{"formula": "tetragonal ClCsHK", "sg": "P4mm, No. 99", "case": "-1.2% uniaxial strain along [001]", "xc": "HSE06@PBE", "calculated smallest valence-to-conduction band gap at the same k-point [eV]": 4.307}
{"formula": "tetragonal CdS2Zn", "sg": "P-4m2, No. 115", "xc": "PBE0@PBE", "calculated smallest valence-to-conduction band gap at the same k-point [eV]": 3.134}
{"formula": "trigonal Cd3HgS4", "sg": "P3m1, No. 156", "xc": "HSE06@PBE", "calculated smallest valence-to-conduction band gap at the same k-point [eV]": 1.397}
{"formula": "hexagonal MoS8W3", "sg": "P-6m2, No. 187", "case": "+2.4% shear strain between [0001] and [11-20]", "expt.": "Mo0.25W0.75S2 (alloy, P63/mmc): optical gap = 1.9 eV (1 layer, reflectance contrast at room temperature)", "xc": "HSE06@PBE", "calculated smallest valence-to-conduction band gap at the same k-point [eV]": 2.052}
{"formula": "PbCdSe2", "sg": "R3m", "xc": "DFT-PBE", "calculated smallest valence-to-conduction band gap at the same k-point [eV]": 1.510}
{"formula": "rhombohedral AlInO3", "sg": "R32, No. 155", "case": "+0.8% biaxial strain in the (11-20) plane", "xc": "HSE06@PBE", "calculated smallest valence-to-conduction band gap at the same k-point [eV]": 4.418}
{"formula": "orthorhombic MoO6W", "sg": "Pmma, No. 51", "xc": "DFT-PBE", "calculated smallest valence-to-conduction band gap at the same k-point [eV]": 0.163}
{"formula": "ZrSi5N8", "sg": "I-4", "xc": "GFN1-xTB (tight binding)", "calculated smallest valence-to-conduction band gap at the same k-point [eV]": 1.895}
{"formula": "tetragonal Al2AsP", "sg": "P-4m2, No. 115", "case": "+2.4% biaxial strain in the (001) plane", "xc": "HSE06@PBE", "calculated smallest valence-to-conduction band gap at the same k-point [eV]": 1.948}
{"formula": "Mo2SSe3", "case": "sheet, +1.6% uniaxial strain along a shortest lattice vector", "xc": "HSE06@PBE", "calculated smallest valence-to-conduction band gap at the same k-point [eV]": 2.066}
{"formula": "rhombohedral LaLuO3", "sg": "R-3c, No. 167", "expt.": "LaLuO3 (perovskite, Pnma): optical gap = 5.6 eV", "xc": "HSE06@PBE", "calculated smallest valence-to-conduction band gap at the same k-point [eV]": 6.289}
{"formula": "tetragonal BClLi4N2", "sg": "P4/mmm, No. 123", "xc": "HSEsol", "calculated smallest valence-to-conduction band gap at the same k-point [eV]": 3.667}
{"formula": "triclinic GeO8Si2Ti", "sg": "P-1, No. 2", "case": "at 4 GPa", "xc": "GW (G0W0 from PBEsol)", "calculated smallest valence-to-conduction band gap at the same k-point [eV]": 3.974}
{"formula": "AsGa", "expt.": "band gap = 1.43 eV (zincblende)", "xc": "DFT-HSE06", "calculated smallest valence-to-conduction band gap at the same k-point [eV]": 1.024}
{"formula": "AlSb", "sg": "F-43m", "case": "+1.5% biaxial strain in the (111) plane", "expt.": "unstrained AlSb (zincblende, F-43m): smallest direct gap = 2.3 eV (295 K, critical point E0, electroreflectance)", "xc": "PBE0", "calculated smallest valence-to-conduction band gap at the same k-point [eV]": 2.634}
{"formula": "orthorhombic GeMgO2", "sg": "Cmc2_1, No. 36", "xc": "vdW-DF-cx", "calculated smallest valence-to-conduction band gap at the same k-point [eV]": 2.312}
{"formula": "orthorhombic GeO6Si2", "sg": "C222, No. 21", "case": "+2% biaxial strain in the (001) plane, other dimensions held", "xc": "HSE06@PBE", "calculated smallest valence-to-conduction band gap at the same k-point [eV]": 6.581}
{"formula": "tetragonal InN4Sc2Y", "sg": "I-4m2, No. 119", "case": "+1% biaxial strain in the (001) plane", "xc": "DFT (LDA)", "calculated smallest valence-to-conduction band gap at the same k-point [eV]": 0.579}
{"formula": "2H-SZn", "expt.": "band gap = 3.91 eV (2H, 2 K, gap at Gamma)", "xc": "TPSS", "calculated smallest valence-to-conduction band gap at the same k-point [eV]": 2.492}
{"formula": "monoclinic S2SeZn3", "sg": "Cc, No. 9", "xc": "GLLB-SC", "calculated smallest valence-to-conduction band gap at the same k-point [eV]": 3.442}
{"formula": "Ge2Sb2SeTe4", "sg": "Cm", "expt.": "Ge2Sb2SeTe4 (alloy, R-3m): band gap = 0.59 eV (film, FTIR reflectance and ellipsometry)", "xc": "HSE06@PBE", "calculated smallest valence-to-conduction band gap at the same k-point [eV]": 0.581}
{"formula": "orthorhombic perovskite KNbO3", "case": "+2.25% shear strain between [100] and [010]", "xc": "GW (G0W0 from PBE)", "calculated smallest valence-to-conduction band gap at the same k-point [eV]": 4.059}
{"formula": "rhombohedral AlGa2InO6", "sg": "R3, No. 146", "xc": "GW (G0W0 from PBE)", "calculated smallest valence-to-conduction band gap at the same k-point [eV]": 4.508}
{"formula": "wurtzite CdS", "case": "-1.2% biaxial strain in the (11-20) plane", "expt.": "unstrained CdS (wurtzite, P63mc): band gap = 2.41 eV (300 K)", "xc": "rSCAN", "calculated smallest valence-to-conduction band gap at the same k-point [eV]": 1.500}
{"formula": "Bi2Se3", "case": "sheet", "xc": "DFT-PBEsol", "calculated smallest valence-to-conduction band gap at the same k-point [eV]": 1.228}
{"formula": "hexagonal K2Se", "sg": "P6_3/mmc, No. 194", "case": "at 0.5 GPa", "xc": "WC", "calculated smallest valence-to-conduction band gap at the same k-point [eV]": 1.603}
{"formula": "tetragonal InSe", "sg": "I4/mcm, No. 140", "expt.": "InSe (layered): smallest direct gap = 1.42 eV (optical)", "xc": "LAK", "calculated smallest valence-to-conduction band gap at the same k-point [eV]": 0.757}
{"formula": "chalcopyrite CuInSe2", "sg": "I-42d, No. 122", "case": "+1.5% shear strain between [100] and [001]", "expt.": "unstrained CuInSe2 (chalcopyrite, I-42d): band gap = 1.0 eV (direct)", "xc": "DFT-HSE06", "calculated smallest valence-to-conduction band gap at the same k-point [eV]": 0.742}
{"formula": "CdH2O2", "case": "sheet", "xc": "DFT-HSE06", "calculated smallest valence-to-conduction band gap at the same k-point [eV]": 3.789}
{"formula": "KLaSn2O6", "sg": "Amm2", "case": "on the lattice of KLaTi2O6", "xc": "HSEsol", "calculated smallest valence-to-conduction band gap at the same k-point [eV]": 5.525}
{"formula": "monoclinic CdClGaS2", "sg": "P2/m, No. 10", "xc": "PBE0@PBE", "calculated smallest valence-to-conduction band gap at the same k-point [eV]": 2.191}
{"formula": "cubic Hf4O12SnZn3", "sg": "Im-3, No. 204", "xc": "HSE06@PBE", "calculated smallest valence-to-conduction band gap at the same k-point [eV]": 4.877}